DFT results

According to HSEsol, GaScBN3 in P3m1 (on the lattice of GaAlBN3) has a calculated energy gap of 3.86 eV.
According to PBEsol+D3, ordered In0.75Ga0.25Se in P3m1, No. 156 has a lowest zone-center optical phonon frequency (negative if imaginary) of 23.40 cm^-1.
According to DFT (LDA), Al2B3N5 in C2 has a calculated lowest direct band-gap energy E_dir of 3.786 eV.
At the DFT (PBEsol) level, Ti (titanium) in Fm-3m, No. 225 shows a C44 of 58.44 GPa, a VRH Poisson's ratio of 0.363, a longitudinal wave velocity of the polycrystalline aggregate of 5.884 km s⁻¹, a speed of sound (shear waves, polycrystal) of 2.732 km s⁻¹ and an elastic Debye temperature θ_D of 357.9 K. When Ti (P63/mmc) is measured, the Poisson's ratio is 0.34 (>99% purity), the longitudinal speed of sound is 6.07 km/s (polycrystal, 295 K) and the transverse speed of sound is 3125 m/s, or 3.125 km/s (298 K). When Ti (α, A3, P63/mmc) is measured, the Debye temperature is 415 K.
At the DFT (PBEsol) level, Al2YLaO6 in R32, No. 155 (-0.5% biaxial strain in the (0001) plane) shows a calculated lowest direct band-gap energy E_dir of 4.587 eV.
According to PW91, a sheet of Ge2Se3S has a mean density of states in a window of roughly ±0.2 eV centred on E_F of 0.220 states/eV per atom.
According to DFT (PBEsol), ordered Mg0.5Zn0.5O in R-3m, No. 166 (-2% uniaxial strain along [0001]) has a total energy per atom referenced to zero strain of 3.339 meV per atom and a uniaxial stress (+ tensile, − compressive) of -5.392 GPa.
According to DFT (r2SCAN), a sheet of VAsCl has a largest on-site spin moment of 1.061 μB.
According to DFT (PBE), SnPbSTe in Pmm2, No. 25 has an average volume per atom of 32.2 Å^3/atom.
According to DFT (PBEsol), Hf3TiC4 in Pmmm (-2% biaxial strain in the (001) plane) has a maximum distance from C to its first-shell neighbors of 2.300 Å and a strain along the (001) plane normal of 1.111 %.
At the PET-OMat-S (machine-learned potential) level, rock-salt indium monoantimonide shows a bulk modulus K of 44 GPa. Experimentally, InSb (zincblende, F-43m) has a bulk modulus of 47.4 GPa.
According to DFT (r2SCAN), Mn2Cd4Se3Te3 in Pm, No. 6 (remark: doubtful: it includes the strain energy of another functional's geometry) has an E_f of -0.66 eV atom⁻¹.
According to PW91, Ni2PdPtSi4 in Pm, No. 6 has an average volume per atom of 13.9 Å^3/atom.
At the PBE+U level, CrAg4NaO4 in Pmmn, No. 59 shows an E_f of -0.84 eV atom⁻¹.
At the DFT (PBEsol) level, TiHf4CN4 in R3m, No. 160 shows an average volume per atom of 11.1 Å^3/atom.
At the DFT (LDA) level, SrCaC2O6 in Pmc21 (+1.5% biaxial strain in the (001) plane) (remark: doubtful) shows a hole effective mass m_h* harmonically averaged over directions of 3.640 m0.
According to PBE0+D3(BJ), GaAl2In2Y3N8 in Cm, No. 8 (+2.4% uniaxial strain along [100]) has a calculated lowest direct band-gap energy E_dir of 3.162 eV.
At the PBE+D3(BJ) level, Al4TeSeS2 in P3m1, No. 156 shows an average volume per atom of 24.2 Å^3/atom.
According to DFT (r2SCAN), Ni3CdCs4F12 in R-3m, No. 166 (+2.4% biaxial strain in the (0001) plane) has a total magnetic moment per atom of 0.30 μ_B/atom.
At the PET-OMAD-S (machine-learned potential) level, Cu2Au in P-3m1, No. 164 (-3% uniaxial strain along [0001], other dimensions held) shows a total energy per atom referenced to zero strain of 9.622 meV per atom and a uniaxial stress (+ tensile, − compressive) of -7.876 GPa.
At the PET-OMat-S (machine-learned potential) level, ordered Sn0.5Ge0.5Te in P4/mmm, No. 123 (+2% biaxial strain in the (001) plane) shows an average volume per atom of 31.2 Å^3/atom.
At the DFT (r2SCAN) level, cubic perovskite potassium metatantalate (remark: without LO-TO splitting) shows a highest optical phonon frequency at Γ of 530 cm^-1. When it is measured, the highest zone-centre phonon is 543 cm⁻¹ (powder, 300 K, infrared reflectivity).
According to DFT (r2SCAN), a sheet of MgGeSe3 has a mean density of states in a window of roughly ±0.2 eV centred on E_F of 0.409 states/eV per atom.
At the hybrid DFT (HSE06) level, cadmoindite (cadmium thioindate) shows a calculated lowest direct band-gap energy E_dir of 2.536 eV. Measurements on it find a smallest direct gap of 2.62 eV (300 K, absorption).
At the SevenNet-0 (machine-learned potential) level, Li4CaCdSi2 in R-3m shows an average volume per atom of 16.8 Å^3/atom.
At the DFT (PBEsol) level, ordered Mg0.5Zn0.5Se in R-3m, No. 166 (+2% uniaxial strain along [0001], other dimensions held) shows an electron band mass of 0.20 m0.
According to DFT (PBE), rock-salt TaC in Fm-3m (-1.6% biaxial strain in the (001) plane) has a mean density of states in a window of roughly ±0.2 eV centred on E_F of 0.311 states/eV per atom, an average electron speed at the Fermi level of 9.611 10⁵ m/s and an average in-plane stress (tensile positive) of -13.62 GPa.
At the DFT (PBEsol) level, LiGaS2 (lithium gallium disulfide) in P-3m1, No. 164 (+1.5% biaxial strain in the (0001) plane) shows a total energy per atom referenced to zero strain of 3.939 meV per atom and an average in-plane stress (tensile positive) of 2.651 GPa.
At the PBEsol+SOC level, WTiN2 in P-6m2, No. 187 (+2% biaxial strain in the (0001) plane) (remark: doubtful: the average over energy may be far from the value at the Fermi level itself, and can even change the other way) shows a mean density of states in a window of roughly ±0.2 eV centred on E_F of 0.503 states/eV per atom.
At the SCAN level, SnAg2Au in Pmm2, No. 25 (-0.8% biaxial strain in the (010) plane) shows a mean density of states in a window of roughly ±0.2 eV centred on E_F of 0.272 states/eV per atom.
According to PET-OMat-S (machine-learned potential), NbTaNa2O6 in P4/mmm, No. 123 (+2.4% uniaxial strain along [110]) has a total energy per atom referenced to zero strain of 5.016 meV per atom and a uniaxial stress (+ tensile, − compressive) of 5.275 GPa.
At the PBE+D4 level, rock-salt lithium chloride in Fm-3m, No. 225 (+2% biaxial strain in the (001) plane, other dimensions held) shows a lowest zone-center optical phonon frequency (negative if imaginary) of 149.6 cm^-1.